Calculated properties

| crystal | symmetry | case | functional | remark | result | measured |
|---|---|---|---|---|---|---|
| Cu2Sb-type MnAlGe | P4/nmm | -1% uniaxial strain along [001] | DFT (PBEsol) | - | volume 14.3 Å³ per atom | unstrained MnAlGe (P4/nmm): volume 15.15 Å³/atom (diffraction) |
| CuAlC2O6 | No. 148 | under biaxial strain of -0.75% in the (0001) plane | MACE-MPA-0 (machine-learned potential) | without LO-TO splitting | highest zone-center phonon frequency 1363 cm⁻¹ | - |
| VPtS4 | No. 10 | - | PBE+D3(BJ) | - | volume 17.4 Å³ per atom | - |
| Hg2MoO4 | No. 139 | with the lattice vectors of Hg2CrO4 | WC | - | density of states within about 0.2 eV of the Fermi level 0.326 states/eV per atom | - |
| SnSi7C8 | No. 6 | under biaxial strain of +1.5% in the (001) plane | GFN1-xTB (tight binding) | - | volume 11.8 Å³ per atom | - |
| ScInAlN3 | No. 156 | - | MACE-MPA-0+D3(BJ) (machine-learned potential) | - | formation energy -1.06 eV per atom | - |
| BAl2As2Sb | Cm | - | DFT (PBE) | - | mean distance from the B site to its 4 nearest neighbours 2.230 Å | - |
| Mg3Cd3Zn2S8 | C2/m | at 4.5 GPa | PET-OMat-S (machine-learned potential) | - | volume 17.7 Å³ per atom | - |
| RuBi2FeO6 | No. 146 | - | DFT (PBEsol) | - | density of states within about 0.2 eV of the Fermi level 0.674 states/eV per atom; spin polarisation near the Fermi level 21.78 %; largest spin moment on one atom 3.598 μB | - |
| Li2NbOsSe6 | No. 146 | - | SevenNet-0 (machine-learned potential) | - | lowest optical phonon at the zone centre (negative if imaginary) 36.78 cm⁻¹ | - |
| CsAuC2N2 | No. 148 | - | MACE-MPA-0 (machine-learned potential) | - | elastic constant C11 12.15 GPa; elastic constant C12 11.95 GPa; elastic constant C13 13.88 GPa; elastic constant C33 22.37 GPa; elastic constant C44 5.24 GPa | - |
| Ta2MnFe | No. 123 | - | WC | - | density of states within about 0.2 eV of the Fermi level 0.665 states/eV per atom; spin polarisation near the Fermi level 57.85 %; largest spin moment on one atom 1.022 μB | - |
| HfZrS4 | - | ultrathin sheet | PBE0@PBE | - | calculated band gap 2.91 eV | - |
| SnGe | Imm2 | - | r2SCAN+SOC | doubtful: it includes the strain energy of another functional's geometry | formation energy 0.07 eV per atom | - |
| rhombohedral BaTiO3 | - | under biaxial strain of +2.4% in the (0001) plane | r2SCANh | - | calculated smallest direct gap 4.368 eV | unstrained BaTiO3 (P4mm): smallest direct gap 3.05 eV (298 K, optical absorption) |
| TiPtS4 | No. 10 | - | DFT-LDA | doubtful: it includes the strain energy of another functional's geometry | formation energy -0.91 eV per atom | - |
| Pb2HfZrO6 | No. 123 | - | mBJ | - | calculated smallest direct gap 3.560 eV | - |
| TaPF | P3m1 | +1% uniaxial strain along [1-100] | PBE+D3(BJ) | - | mean transverse strain -0.300 % | - |
| CSi11 | No. 156 | - | DFT (PBEsol) | - | elastic constant C44 56.50 GPa | - |
| Zn2PCl | No. 156 | - | PET-OMat-S (machine-learned potential) | - | formation energy -0.54 eV per atom | - |
| rock salt LaS | No. 225 | under biaxial strain of +1% in the (001) plane | DFT (PBEsol) | - | density of states within about 0.2 eV of the Fermi level 0.600 states/eV per atom; mean Fermi velocity 6.652 10⁵ m/s | - |
| InS | - | ultrathin sheet, with the lattice vectors of InSe | DFT (PBEsol) | - | electron affinity 5.23 eV | - |
| rock-salt InN | Fm-3m | +1.5% biaxial strain in the (001) plane, other dimensions held | DFT (PBEsol) | - | mean distance to the nearest neighbour 2.325 Å; shortest distance from In to its first shell of neighbours 2.325 Å; longest distance from In to its first shell of neighbours 2.360 Å | - |
| GaBP2 | No. 160 | under biaxial strain of -1.5% in the (0001) plane | r2SCAN meta-GGA | - | lowest optical phonon at the zone centre (negative if imaginary) 138.3 cm⁻¹ | - |
| CaBaHfZrO6 | No. 6 | uniaxially strained by +1% along [100] | r2SCAN meta-GGA | - | lattice constant a 5.902 Å; lattice constant b 4.115 Å; lattice constant c 5.840 Å; density 6.360 g/cm³; mean distance to the nearest neighbour 2.150 Å; shortest distance from O to its first shell of neighbours 2.019 Å | - |
| Y3Ni4Ge4 | No. 71 | - | DFT (PBE) | - | volume 16.9 Å³ per atom | - |
| HfZrCu2Si4 | P4mm | +2% biaxial strain in the (001) plane | DFT (PBEsol) | - | density of states within about 0.2 eV of the Fermi level 0.406 states/eV per atom | - |
| ZrMoS4 | No. 187 | - | vdW-DF2 | doubtful: it includes the strain energy of another functional's geometry | formation energy -1.21 eV per atom | - |
| TaWS4 | No. 164 | - | DFT-LDA | doubtful: it includes the strain energy of another functional's geometry | formation energy -1.12 eV per atom | - |
| GeSi2 | No. 156 | uniaxially strained by -1% along [0001] | GFN1-xTB (tight binding) | - | energy relative to the unstrained cell 0.930 meV/atom; uniaxial stress, positive in tension -1.313 GPa | - |
| Si6GeSn5 | No. 156 | - | MS2 | - | volume 26.0 Å³ per atom | - |
| Cr3PtN | Pm-3m | +1.2% biaxial strain in the (111) plane | DFT (PBEsol) | - | volume 11.1 Å³ per atom | - |